DFT results

We ran r²SCAN on CaP (P-6m2) and found that its maximum Pockels coefficient r_max is 1.22 pm/V, its largest product of the cubed refractive index and the Pockels coefficient is 17.6 pm/V and its maximum n³r/ε with ε along the applied field is 1.74 pm/V.
When p-type carriers in Ag2SnTeS2 (Cmc2_1) is calculated with HSE06+SOC, the thermopower S with 1e+18 carriers/cm³ at 900 K is 672 μV K⁻¹, the thermopower S with 1e+19 carriers/cm³ at 900 K is 491 μV K⁻¹, the thermopower S with 1e+20 carriers/cm³ at 900 K is 298 μV K⁻¹ and the thermopower S with 1e+21 carriers/cm³ at 900 K is 131 μV K⁻¹.
We ran r²SCAN on calcium pyrotantalate (Fd-3m) and found that its hole Fröhlich coupling constant is 4.2 and its Frohlich parameter (electron) is 2.5.
When MgAs4 (P41212) (at 300 K) is calculated with r²SCAN, the median mean free path of heat carriers is 43 nm, the median group velocity of heat-carrying phonons is 2.1 km/s and the median τ_ph (heat carriers) is 21 ps.
We ran r²SCAN on Ba2Cu(BO3)2 (C2/m) (at a temperature of 300 K) and found that its cutoff frequency for 50% of the phonon heat transport in 100 nm grains is 70 cm^-1 and its cutoff frequency for 90% of the phonon heat transport in 100 nm grains is 207 cm^-1.
When ZnGa2Se3S (P1) is calculated with r²SCAN, the longitudinal e_max is 0.10 C m⁻², the maximum longitudinal piezoelectric strain coefficient is 1.3 pC/N, the largest piezoelectric shear constant d is 2.4 pC/N, the absolute hydrostatic piezoelectric constant d_h is 0.3 pC/N, the largest longitudinal piezoelectric voltage constant is 16.0 mV m/N and the largest squared electromechanical coupling coefficient for thickness vibration is 0.1 %.
When n-type conduction in cesium cadmium bromide (P6_3/mmc) is calculated with r²SCAN+SOC, the maximum S²σ/τ at room temperature for abs(S) ≥ 100 μV/K is 2.5 ×10¹⁰ W/(m K² s), the maximum S²σ/τ at 600 K for abs(S) ≥ 100 μV/K is 7.2 ×10¹⁰ W/(m K² s) and the maximum S²σ/τ at 900 K for abs(S) ≥ 100 μV/K is 22 ×10¹⁰ W/(m K² s).
We ran r²SCAN on GdYV2O8 (I-4m2) (at a temperature of 300 K) and found that its a-axis lattice thermal conductivity is 7.2 W m-1 K-1, its lattice thermal conductivity along the b axis is 7.2 W m-1 K-1 and its lattice part of the thermal conductivity along c is 8.8 W m-1 K-1.
When 4H-zinc sulphide is calculated with r²SCAN (remark: without LO-TO splitting), the highest-frequency Γ mode without LO–TO splitting is 340 cm^-1. As measured, ZnS (F-43m) has a highest zone-centre phonon of 277 cm⁻¹ (Raman scattering at room temperature).
We ran r²SCAN on CaIn2SnO6 (R3) (remark: signs depend on the cell's orientation) and found that its linear electrooptic coefficient r33 (electronic only) is 0.37 pm/V, its linear electrooptic coefficient r13 (electronic only) is 0.15 pm/V, its linear electrooptic coefficient r11 (electronic only) is -0.27 pm/V, its linear electrooptic coefficient r51 (electronic only) is 0.16 pm/V, its linear electrooptic coefficient r41 (electronic only) is 0.00 pm/V and its linear electrooptic coefficient r22 (electronic only) is -0.06 pm/V.
When p-type carriers in Mg2TiTa2N6 (C2/m) is calculated with HSE06+SOC, the maximum S²σ/τ at room temperature for abs(S) ≥ 100 μV/K is 11 ×10¹⁰ W/(m K² s).
We ran r²SCAN+rVV10 on Ag2SnSeS2 (Cmc2_1) and found that its average phonon frequency of the Ag atoms is 66 cm^-1, its average phonon frequency of the Sn atoms is 137 cm^-1, its average phonon frequency of the Se atoms is 138 cm^-1 and its average phonon frequency of the S atoms is 244 cm^-1.
When holes in Ga8SbAs7 (F-43m) is calculated with r²SCAN+SOC (remark: The undoped crystal's own electrons and holes change the coefficient by 10 μV/K or more up to 10¹⁸ per cm³ at 600 K and up to 10¹⁹ at 900 K, and the second set's often at heavier doping and lower temperature too. Those values, of which some even have their sign reversed, hang on the gap, and on giving electrons and holes the same relaxation time. r2SCAN usually makes a gap too narrow. HSE06 gives these bands a gap of 0.83 eV), the thermopower S with 1e+18 carriers/cm³ at 600 K is 465 μV K⁻¹, the thermopower S with 1e+19 carriers/cm³ at 600 K is 332 μV K⁻¹, the thermopower S with 1e+20 carriers/cm³ at 600 K is 163 μV K⁻¹ and the thermopower S with 1e+21 carriers/cm³ at 600 K is 67 μV K⁻¹.
We ran r²SCAN+rVV10 on Y2NBr2Cl (C2/m) (at a temperature of 600 K) and found that its lattice thermal conductivity κ_L of an individual 100 nm crystallite along the a axis is 0.60 W m-1 K-1, its b-axis lattice thermal conductivity of a single 100 nm grain is 2.9 W m-1 K-1 and its intragranular κ_lat along the c axis (grain size 100 nm) is 0.96 W m-1 K-1.
When β-vanadyl phosphate (at a temperature of 600 K) is calculated with r²SCAN, the median heat-carrier speed in the most thermally conductive direction is 2.8 km/s and the median phonon lifetime (heat-carrying modes, κ_max direction) is 1.3 ps.
When BaMg3TiN4 (Cm) (at a temperature of 300 K) is calculated with r²SCAN, the lattice thermal conductivity κ_L of an individual 100 nm crystallite along the a axis is 4.2 W m-1 K-1, the b-axis lattice thermal conductivity of a single 100 nm grain is 8.0 W m-1 K-1 and the intragranular κ_lat along the c axis (grain size 100 nm) is 4.1 W m-1 K-1.
We ran r²SCAN+SOC on n-type conduction in Lu6WO12 (R-3) (remark: The electrons are so heavy that they may hop rather than move in bands, which the calculation assumes) and found that its thermopower S with 1e+18 carriers/cm³ at 900 K is -789 μV K⁻¹, its thermopower S with 1e+19 carriers/cm³ at 900 K is -590 μV K⁻¹, its thermopower S with 1e+20 carriers/cm³ at 900 K is -391 μV K⁻¹ and its thermopower S with 1e+21 carriers/cm³ at 900 K is -188 μV K⁻¹.
We ran GGA-PBEsol on HoCo3Cu2 (P6/mmm) and found that its plasma energy ħω_p per spin is 2.1 eV, its Fermi-level DOS for each spin direction is 0.41 per eV per atom, its spin-resolved e–ph coupling parameter, either spin is 0.25 and its transport e-ph coupling strength for each spin direction is 0.27.
When holes in InSbSe (Pm) is calculated with r²SCAN+SOC (remark: The undoped crystal's own electrons and holes change the coefficient by 10 μV/K or more up to 10¹⁸ per cm³ at 900 K, and the second set's often at heavier doping and lower temperature too. Those values hang on the gap, and on giving electrons and holes the same relaxation time. r2SCAN usually makes a gap too narrow. HSE06 gives these bands a gap of 1.30 eV), the thermopower S with 1e+18 carriers/cm³ at room temperature is 483 μV K⁻¹, the thermopower S with 1e+19 carriers/cm³ at room temperature is 287 μV K⁻¹, the thermopower S with 1e+20 carriers/cm³ at room temperature is 111 μV K⁻¹ and the thermopower S with 1e+21 carriers/cm³ at room temperature is 25 μV K⁻¹.
When Cu2ZnSiTe3S (Cm) (at a temperature of 300 K) is calculated with r²SCAN, the a-axis lattice thermal conductivity is 6.0 W m-1 K-1, the lattice thermal conductivity along the b axis is 6.4 W m-1 K-1 and the lattice part of the thermal conductivity along c is 5.9 W m-1 K-1.
We ran HSE06+SOC on n-type conduction in layered perovskite potassium tetrafluorozincate and found that its thermopower S with 1e+18 carriers/cm³ at 900 K is -552 μV K⁻¹, its thermopower S with 1e+19 carriers/cm³ at 900 K is -355 μV K⁻¹ and its thermopower S with 1e+20 carriers/cm³ at 900 K is -170 μV K⁻¹.
When LaZnAsO (R-3m) (at a temperature of 600 K) is calculated with r²SCAN, the median mean free path of heat carriers is 32 nm, the median group velocity of heat-carrying phonons is 2.5 km/s and the median τ_ph (heat carriers) is 11 ps.
When platinum(II) nitrate (P2_1/c) is calculated with r²SCAN+rVV10 (remark: without LO-TO splitting), the highest-frequency Γ mode without LO–TO splitting is 1571 cm^-1.
When CuAu-ordered CuAlSe2 (P-4m2) is calculated with r²SCAN+rVV10, the pressure shift rate of the highest-frequency vibrational mode is 1.9 cm-1/GPa, the −∂ln ν/∂ln V for the topmost phonon mode is 0.12, the minimum mode Grüneisen parameter for frequencies at or above 50 cm-1 is 0.12 and the bulk modulus is 23 GPa. As measured, CuAlSe2 (chalcopyrite, I-42d) has a bulk modulus of 84 GPa.